crystal & symmetry & experiment & functional & cell volume per atom [Å^3/atom] \\
\hline
Zr3In & I4/mmm & Zr3In (Pm-3m): volume = 22.18 Å³/atom (diffraction) & GGA-PBE & 23 \\
Sc3CdN & Pm-3m & - & GGA-PBEsol & 17 \\
RbCuO & Pnma & RbCuO (I4/m): volume = 22.12 Å³/atom (diffraction) & HSE & 24 \\
ScCuCdP2 & P3m1 & - & r²SCAN & 19 \\